Computed values

| Compound | Symmetry | Case | Method | Remark | Result | experiment |
|---|---|---|---|---|---|---|
| LaPtGa2Al | Imm2 | (100) surface, 8.5 Å film | r2SCAN | - | avg. NN distance rNN 2.632 angstrom; film thickness (nucleus to nucleus) 6.647 angstrom; shortest interatomic distance d_min 2.436 angstrom | - |
| Bi2Sb2Ga2Te9 | C2/m | - | r²SCAN+rVV10 | - | E_f -0.2 eV atom⁻¹ | - |
| Rb2AgBr3 | Pnma | Hg substituting for Ag, 1 in 8 | r²SCAN+rVV10 | doubtful: it includes the strain energy of another functional's geometry | substitutional energy 0.9 eV | - |
| Ca5PdAg4(101) | P4/mmm | film 3.5 angstroms in thickness | optB88-vdW | doubtful: it includes the strain energy of another functional's geometry | γ_surf 0.9 J m⁻² | - |
| Sr3GaO | Pm-3m | - | r2SCAN | - | DOS near EF (about ±0.4 eV) 0.663 states/eV per atom; shear modulus (VRH average) 22.86 GPa; Young's modulus (Voigt–Reuss–Hill average) 58.42 GPa; elastic constant C11 60.94 GPa; elastic constant C12 35.26 GPa; elastic constant C44 33.62 GPa | - |
| Hf3TiIn(110) | Cmcm | film 8.1 angstroms in thickness | MACE-MPA-0 (machine-learned potential) | - | γ_surf 1.6 J m⁻² | - |
| magnesium telluride | R-3m | free-standing 2D crystal, 1 monolayer | HSE06+D3 | - | computed bandgap energy 3.8 eV | bulk MgTe (phase not stated): band gap = 3.49 eV |
| CsK11Ga12H12 | C2/m | close pair | r²SCAN+D4 | doubtful: it includes the strain energy of another functional's geometry | pair association energy (negative favors association) -0.012 eV | - |
| Mo3S5Te | - | V(S)⁰ (site 4 of 5) in a sheet, supercell size: 27 atoms | HSEsol | doubtful | CBM depth below vacuum 4.0 eV | - |
| rutile (titanium dioxide) | - | (001) slab, film 7.4 angstroms in thickness | r2SCAN | - | IP 5.9 eV | ionisation energy = 7.36 eV (single crystal, (001) face, photoelectron spectroscopy) |
| Ca3TaN3(001) | Cmcm | film 5.1 angstroms in thickness | HSE06 | - | computed minimum direct band gap 1.630 eV | - |
| Pd2NiZn | Fm-3m | Au(Pd), 1 in every 16 substituted | r2SCAN | - | mean distance between the dopant and its 8 nearest neighbours 2.621 angstrom | - |
| ordered Sn0.125Ge0.875 | C2/m | V(Ge)⁰ (site 5 of 5), Ge-rich limit, 32-atom supercell | HSE06 | doubtful: it includes the strain energy of another functional's geometry | formation energy E_f 2.4 eV | - |
| MgGa6Al | P4/mmm | V(Mg)⁰, 32-atom supercell, referenced to the pure elements | HSE06 | doubtful: it includes the strain energy of another functional's geometry | formation energy E_f 0.4 eV | - |
| HfGeSi2O8 | Cmm2 | N(O) (next to 1 Ge, 1 Hf and 1 Si), 1 in every 16 substituted | r2SCAN | - | substitutional energy 4.9 eV | - |
| Fr2CrSe2 | Ibam | Fe substituting for Cr, 1 in 6 | r2SCAN | - | substitutional energy 0.5 eV | - |